Formula  Space group  System  Functional  Remark  Result  measured
GdYO3  P3m1  -  PBE0  -  largest spin moment on one atom 6.840 μB  -
ScSi2TaO8  I-4m2  +2% uniaxial strain along [001]  hybrid DFT (HSE06)  -  theoretical band gap 5.1 eV  -
Ba₂SnTiO₆  Amm2  +1.5% uniaxial deformation along [001], cell otherwise fixed  DFT (r2SCAN)  doubtful  hole mass (harmonic mean over directions) 1.189 m_e  -
Zn₂PBr  -  two-dimensional crystal, uniaxially strained by +1.5% along a shortest lattice vector, transverse dimensions unchanged  DFT-PBEsol  -  theoretical band gap 0.2 eV  -
InGaSe₂  P6̄m2  -  PBE+D3(BJ)  -  bulk modulus 29 GPa  -
rhombohedral LaGaO₃  -  (0001) in-plane biaxial strain of +0.75%  DFT-PBEsol  -  mean electron effective mass 0.49 m_e  -
TiMoTe₄  P2₁/m  (001) in-plane biaxial strain of -1.5%  DFT (LDA)  -  density of states within about 0.4 eV of the Fermi level 0.463 states/eV per atom; energy relative to the unstrained cell 5.030 meV/atom; mean in-plane stress, positive in tension -2.065 GPa  -
ZrHf₃Si₈  Cm  -  DFT (r2SCAN)  -  theoretical band gap 0.0 eV  -
Sb₂Te₃  R3̄m  (0001) in-plane biaxial strain of -1.5%  PBE+D3(BJ)  -  theoretical band gap 0.0 eV  unstrained Sb2Te3 (R-3m): band gap 0.28 eV
Mg₁₀TlAl  C2  -  DFT (r2SCAN)  -  density 3.001 g/cm³; mean distance to the nearest neighbour 3.082 Å; lattice constant a 10.72 Å; lattice constant b 5.455 Å; lattice constant c 9.426 Å; β of the conventional cell 107.8 °  -
YBiIn₂O₆  P3̄m1  (0001) in-plane biaxial strain of +1.5%  DFT-PBEsol  -  mean electron effective mass 0.50 m_e  -
NiAs-type MoN  -  -  DFT-PBEsol  -  lattice constant a 2.826 Å; lattice constant c 5.643 Å; density 9.359 g/cm³; mean distance to the nearest neighbour 2.157 Å; shortest distance from N to its first shell of neighbours 2.157 Å; longest distance from N to its first shell of neighbours 2.157 Å  MoN (hexagonal): density 9.18 g/cm³ (theoretical (full) density)